Simulation summary

PBEsol+DMFT at 600 K with a fixed double counting, paramagnetic predicts that Cr2GeB (P63/mmc) (double counting: fixed, bands: pbesol, kelvin: 600) has a paramagnet's gap by DMFT of 0.0 eV, a mass enhancement by DMFT of 1.46, an electronic heat capacity coefficient γ by DMFT, per formula unit of 11.0 mJ/(mol K²), a paramagnet's largest lasting local moment along one axis by DMFT of 0.44 μB and a largest instantaneous local moment along one axis by DMFT of 1.99 μB. r2SCAN meta-GGA predicts that the zirconium niobium molybdenum nitride ZrNbMoN5 (Pnma) (spin polarization neglected) has a theoretical band gap of 1.6 eV. HSE06 with spin-orbit coupling predicts that the barium lead telluride Ba5Pb2Te4 (R-3m) has a theoretical band gap of 0.5 eV. r2SCAN+U predicts that the potassium copper oxide KCuO2 (Fd-3m) has a volume of 12 Å³ per atom. When KCuO2 (Cmcm) is measured, the volume is 17.33 Å³/atom (diffraction). r2SCAN meta-GGA gives Cr5Ge (Immm) a density of 7.02 g/cm³, an energy above competing phases of 26 meV/atom, a cohesive energy of 3.53 eV/atom and a states at Fermi level of 0.46 per eV per atom. r2SCAN meta-GGA predicts that B2N2Se (P21) has a bulk modulus of 74 GPa. r2SCAN meta-GGA gives the potassium magnesium titanium sulfide K4MgTi3S8 (R-3m) (remark: the magnetic order is undecided) a net magnetic moment of 0.1 μB per atom. r2SCAN+rVV10 predicts that the scandium indium selenide Sc3InSe4 (C2/m) has a density of 5.06 g/cm³, an energy above competing phases of 51 meV/atom, a cohesive energy of 4.94 eV/atom and a states at Fermi level of 0.33 per eV per atom. r2SCAN meta-GGA gives the tantalum rhodium antimonide TaRh6Sb (Cmmm) a density of 12.03 g/cm³, an energy above competing phases of 150 meV/atom, a cohesive energy of 5.71 eV/atom and a states at Fermi level of 0.75 per eV per atom. r2SCAN meta-GGA predicts that the thorium nickel carbide Th2NiC2 (I4/mmm) has a net magnetic moment of 0.0 μB per atom. r2SCAN meta-GGA gives the copper silicide Cu5Si3 (C2/m) a theoretical band gap of 0.0 eV. G₀W₀@r2SCAN predicts that FrNdCdPo2Te (Cmcm) (start: r²SCAN) (remark: 4f levels left out) has a least direct gap by G0W0 from r2SCAN of 2.20 eV and an excess of the least direct gap over the band gap by G0W0 from r2SCAN of 0.00 eV. r2SCAN+rVV10 gives alpha-AgVO3 (C2/c) a bulk modulus of 65 GPa. r2SCAN+rVV10 gives the tin niobium fluoride SnNbF6 (P-1) (remark: the magnetic order is undecided) a largest atomic moment of 0.47 μB, a magnetisation of 0.09 T and a lead of parallel spins over the best other order of 0.0 meV per magnetic atom. r2SCANh gives 4H-SrMnO3 a theoretical band gap of 3.3 eV. As measured, SrMnO3 (4H hexagonal perovskite, P63/mmc) has a band gap of 2.5 eV (film, UV-Vis transmission). r2SCAN+rVV10 predicts that RuSe2 (Pnnm) (no spin) has a density of 7.87 g/cm³ and a cohesive energy of 4.56 eV/atom. Measurements on RuSe2 (Pa-3) find a cohesive energy of 4.59 eV per atom (heats of formation). Measurements on RuSe2 (pyrite, Pa-3) find a density of 8.25 g/cm³.